Simulation summary

Crystal	Space group	System	Functional	Remark	Highest optical phonon frequency at Γ [cm⁻¹]	measured
Y4S2TeSeH4	C2/m	on the lattice of La4S2TeSeH4	PBEsol	without LO-TO splitting	924	-
Ba-Ag-In compound Ba2Ag3In	No. 8	-	PBEsol	without LO-TO splitting	129	-
CuNb2Sb3 (copper niobium antimonide)	No. 115	+1.5% uniaxial strain along [001], other dimensions held	PBEsol	without LO-TO splitting	222	-
Co2AlGe2 (cobalt aluminum germanide)	No. 164	-1% biaxial strain in the (0001) plane	r2SCAN	without LO-TO splitting	373	-
Zn6TiO8 (zinc titanium oxide)	No. 225	-1.5% uniaxial strain along [111]	r2SCAN	without LO-TO splitting	633	-
KNbO3	P4mm	+1% uniaxial strain along [001]	HSE06	without LO-TO splitting	681	unstrained KNbO3 (orthorhombic perovskite, Amm2): highest zone-centre phonon = 600 cm⁻¹ (ceramic, 300 K, Raman)
cassiterite (SnO2)	-	-3.6% biaxial strain in the (100) plane, other dimensions held	r2SCAN	without LO-TO splitting	839	unstrained SnO2 (P42/mnm): highest zone-centre phonon = 781 cm⁻¹ (Raman)
Rh-Ni compound Rh5Ni	No. 123	at 4 GPa	PBEsol	without LO-TO splitting	267	-
CoAlSi	P21/m	at 9 GPa	MACE-MPA-0 (machine-learned potential)	without LO-TO splitting	458	-
MgGa2TiO6 (magnesium gallium titanium oxide)	No. 146	-	HSE06	without LO-TO splitting	715	-
ordered Cd0.5Hg0.25Mg0.25S	No. 25	-	PBEsol	without LO-TO splitting	339	-
CdAs2 (cadmium arsenide)	No. 98	-	LDA	without LO-TO splitting	258	-